Q: What does r2SCANh give for a neutral titanium-on-tin antisite (site 1 of 2) in TiSn₃O₈ (C222) (36-site supercell)?
A: The calculated maximum gap around the Fermi energy is 3.822 eV and the calculated HOMO-LUMO energy gap ΔEHL is 3.822 eV.

In the lab, undoped HfO2 (phase not stated) shows a band gap of 5.68 eV.
Q: What does DFT-PBEsol give for substitutional copper on the hafnium site in ferroelectric orthorhombic hafnium(IV) oxide (1 in every 8 substituted)?
A: The calculated maximum gap around the Fermi energy is 3.692 eV and the calculated HOMO-LUMO energy gap ΔEHL is 0.260 eV.

When In0.5Ga0.5N (alloy, wurtzite, P63mc) is measured, the band gap is 1.75 eV (film, 295 K, optical absorption).
Q: What does DFT (LDA) give for a neutral N vacancy (site 1 of 6) in InGaN2 (P3m1) (36-atom cell)?
A: The calculated maximum gap around the Fermi energy is 0.501 eV and the calculated HOMO-LUMO energy gap ΔEHL is 0.000 eV.

Q: What does DFT-PBEsol give for substitutional sulfur on the nitrogen site in Sr₂CN₂Cl₂ (C2/m) (with 25% sulfur)?
A: The calculated maximum gap around the Fermi energy is 1.993 eV and the calculated HOMO-LUMO energy gap ΔEHL is 0.716 eV.

Q: What does WC give for In2GaAlO6 (P-6m2)?
A: The calculated maximum gap around the Fermi energy is 1.732 eV and the calculated HOMO-LUMO energy gap ΔEHL is 1.732 eV.

Task: estimate the DFT-PBEsol result for a neutral antimony-on-phosphorus antisite in Al₂PSb (P4̄m2) (32-site supercell).
Answer: calculated maximum gap around the Fermi energy 0.615 eV and calculated HOMO-LUMO energy gap ΔEHL 0.615 eV

Q: What does DFT-PBEsol give for Al₆P₃As₂Sb (C2)?
A: The calculated maximum gap around the Fermi energy is 0.850 eV and the calculated HOMO-LUMO energy gap ΔEHL is 0.850 eV.

Task: estimate the hybrid DFT (HSE06) result for a neutral scandium vacancy defect in MgScGaO₄ (R3m) (28-site supercell).
Answer: calculated maximum gap around the Fermi energy 2.537 eV, calculated HOMO-LUMO energy gap ΔEHL 0.171 eV, net μ_spin per cell 3 Bohr magnetons and maximum site-projected spin moment 0.657 Bohr magnetons

Task: estimate the HSE06@PBE result for selenious anhydride (SeO₂) (Pmc2₁).
Answer: calculated maximum gap around the Fermi energy 4.995 eV and calculated HOMO-LUMO energy gap ΔEHL 4.995 eV

Q: What does DFT-PBE give for Nb substituting for W (site 2 of 3) in W3MoO12 (P4mm) (1 in 6)?
A: The calculated maximum gap around the Fermi energy is 0.244 eV and the calculated HOMO-LUMO energy gap ΔEHL is 0.000 eV.

Experimentally, WTe2 (1T') has a band gap of 0.06 eV (monolayer, film, epitaxial, approximate, spin-orbit gap, STS and ARPES).
Q: What does HSE06@PBE give for Se substituting for Te in 2H-WTe2 (P63/mmc) (1 in 16)?
A: The calculated maximum gap around the Fermi energy is 1.202 eV and the calculated HOMO-LUMO energy gap ΔEHL is 1.202 eV.

Experimentally, Al0.5In0.5N (alloy, wurtzite, P63mc) has an optical gap of 2.56 eV (film, sputtered on sapphire, degenerate n-type 10^20-10^21 cm-3, Burstein-Moss shifted).
Task: estimate the r2SCAN+D3(BJ) result for substitutional lead on the aluminum site in InAlN₂ (R3m) (1 in every 7 substituted) (remark: doubtful).
Answer: calculated maximum gap around the Fermi energy 0.426 eV

Task: estimate the PBE+D3(BJ) result for a neutral tellurium vacancy defect in InGaSeTe (R3m) ((0001) biaxial strain ε = +1% (indexed on the ordered crystal's axes), 28 atoms per cell).
Answer: calculated maximum gap around the Fermi energy 0.388 eV and calculated HOMO-LUMO energy gap ΔEHL 0.388 eV

Q: What does DFT-PBEsol give for a neutral indium-on-gallium antisite (site 1 of 2) in In₂Ga₂AlP₅ (Cm) (30-site supercell)?
A: The calculated maximum gap around the Fermi energy is 0.970 eV and the calculated HOMO-LUMO energy gap ΔEHL is 0.970 eV.

Measurements on undoped ZnO (phase not stated) find a band gap of 3.37 eV (direct, bulk, approximate).
Q: What does HSE03 give for a neutral oxygen vacancy defect in BCT-zinc monoxide ((001)-oriented, in-plane biaxial strain of +3%, supercell size 32 atoms)?
A: The calculated maximum gap around the Fermi energy is 2.397 eV and the calculated HOMO-LUMO energy gap ΔEHL is 2.397 eV.

Task: estimate the DFT-PBEsol result for a neutral N vacancy (site 2 of 4) in Ge2SiN4 (Cc) (28-atom cell) (remark: doubtful: the moment doesn't fit the electron count, so bands are partly filled on this k-mesh).
Answer: calculated maximum gap around the Fermi energy 0.742 eV and calculated HOMO-LUMO energy gap ΔEHL 0.000 eV